Simulation summary

| Compound | Space group | System | Functional | Remark | Volume per atom [A^3/atom] | measured |
|---|---|---|---|---|---|---|
| orthorhombic ZnSiN2 | Pna21, #33 | - | r2SCAN | - | 10 | - |
| Ge2N2O | Cmc21 | - | PET-OMat-S (machine-learned potential) | - | 14 | volume = 13.68 Å³/atom (diffraction) |
| beta-Ge3N4 | - | - | PBE | - | 13 | - |
| Al6N5P | P3m1, #156 | -1% (0001) biaxial strain | r2SCAN | - | 12 | - |
| CdNa | Pmmn, #59 | [100] axis strained uniaxially by -2.4% | MACE-MPA-0 (machine-learned potential) | doubtful: it relaxed to a cell whose proportions differ from the given one's by over 8% | 26 | - |
| V2Zn3O8 | Cmce, #64 | +2.4% (100) biaxial strain | PBE | - | 12 | - |
| Zr4CP4 | I4/mmm, #139 | - | PBEsol | - | 24 | - |
| zinc-blende CdTe | F-43m | - | PBEsol | - | 34 | volume = 34.01 Å³/atom (diffraction) |
| Hg3Cd5S7Se | R3m, #160 | [0001] axis strained uniaxially by +1.5% | LDA | - | 25 | - |
| Zn2SSe | R3m, #160 | - | PW91 | - | 22 | - |
| rock-salt MgO | - | [111] axis strained uniaxially by +1.5% | LDA | - | 9 | unstrained MgO (Fm-3m): volume = 9.34 Å³/atom (diffraction) |
| Sn3Ge3N8 | Pm | +2.25% biaxial strain in the (100) plane | SevenNet-l3i5+D3(BJ) (machine-learned potential) | - | 15 | - |
| WMo | R-3m | - | CHGNet 0.3.0 (machine-learned potential) | doubtful: it relaxed to a cell whose proportions differ from the given one's by over 8% | 16 | - |
| Ta2YLuO8 | C2, #5 | - | SevenNet-l3i5 (machine-learned potential) | - | 12 | - |
| In4ZnMgO8 | F-43m, #216 | - | PBEsol | - | 13 | - |
| Sr2AsH | P4/mmm, #123 | - | PET-OMAD-S (machine-learned potential) | - | 25 | - |
| CrBO3 | R-3c | no spin | PBEsol | - | 8 | CrBO3 (R-3c): volume = 8.59 Å³/atom (diffraction) |
| Co2Ti | P63/mmc, #194 | - | PBEsol | - | 12 | Co2Ti (Fd-3m): volume = 12.55 Å³/atom (diffraction) |
| GaMg14Ba | Amm2, #38 | +0.5% (010) biaxial strain | LDA | - | 23 | - |
| Pt2Co5SiGe3 | P-6m2, #187 | under 6 GPa | PBEsol | - | 13 | - |
| Sn3SiO8 | C2/m | - | rigid-ion Morse (force field) | - | 11 | - |
| Sn2AuPd5 | Amm2, #38 | - | PBEsol | - | 16 | - |
| Pt3PbCaO8 | R3m, #160 | [11-20] axis strained uniaxially by +1.5% | LDA | - | 14 | - |
| Sr2ZrSnO6 | Pmm2 | - | MACE-MPA-0 (machine-learned potential) | - | 14 | - |
| anatase-type SnO2 | I41/amd, #141 | - | MACE-MPA-0 (machine-learned potential) | - | 14 | SnO2 (P42/mnm): volume = 11.92 Å³/atom (diffraction) |
| Zn3Mg4O7 | R-3m, #166 | R-3m chemical order, 29% hetero-pairs | rigid-ion Morse (force field) | - | 9 | - |
| InAs | Pa-3, #205 | - | GFN1-xTB (tight binding) | - | 24 | InAs (F-43m): volume = 27.79 Å³/atom (diffraction) |
| Fe3PtNi | P4mm | +1.6% uniaxial strain along [001] | PBEsol | - | 12 | - |
| TaSiC2 | P63mc, #186 | - | MACE-MPA-0 (machine-learned potential) | - | 12 | - |
| SnNa4O4 | P-1, #2 | [001] axis strained uniaxially by -2% | PET-MAD-S 1.6+D3(BJ) (machine-learned potential) | - | 14 | unstrained SnNa4O4 (P-1): volume = 15.05 Å³/atom (293 K, diffraction) |
| HfZrPb2O6 | Pmm2, #25 | -1% (001) biaxial strain | MACE-MPA-0 (machine-learned potential) | - | 15 | - |
| Ge3Si5 | Cmm2, #35 | - | r2SCAN | - | 21 | - |